Simulation summary

| Compound | Symmetry | Case | Theory | Remark | Magnetic moment [μ_B/atom] | experiment |
|---|---|---|---|---|---|---|
| Fe2AsCl | - | nanosheet, uniaxial ε = +1.6% along the shortest lattice translation | PBE | - | 1.20 | - |
| Mn3Co3Al2N2 | Pmmm, #47 | - | PBEsol | - | 0.15 | - |
| Mg7V | I4/mmm, #139 | - | LDA | - | 0.00 | - |
| GaVCSn | P3m1 | - | PBE | - | 0.08 | - |
| Cr2CoGa | Fm-3m, #225 | - | r²SCAN | - | 1.79 | - |
| Mn4SnN4 | P-43m, #215 | constrained to the Cu4SnN4 lattice | PBE | doubtful | 0.84 | - |
| spinel MgV2O4 | Fd-3m | - | PBEsol | not the ground state | 0.54 | - |
| HfVO4 | Pmc21 | +1% uniaxial strain along [001] | LDA | - | 0.14 | - |
| MnZnSb2O7 | C2, #5 | uniaxially strained by -0.8% along [010] | LDA | - | 0.45 | - |
| MnFePt6 | P4/mmm, #123 | - | RPBE | - | 1.11 | - |
| Ti5VO10 | Amm2, #38 | +3% (001) biaxial strain, out-of-plane dimension fixed | PBEsol | - | 0.30 | - |
| Nb6Mn8Ni8Si7 | Fm-3m, #225 | - | PBE | - | 0.32 | - |
| MnCo3PbSi3 | R3 | - | optB88-vdW | - | 0.26 | - |
| Co2SiGe | P4/mmm | - | vdW-DF2 | - | 0.34 | - |
| GdAg6Ge4 | Amm2 | - | PBE+U | - | 0.00 | - |
| FePd | R-3m, #166 | - | LAK | - | 1.65 | FePd (alloy, Fm-3m): saturation moment per atom = 1.685 μB (magnetic induction) |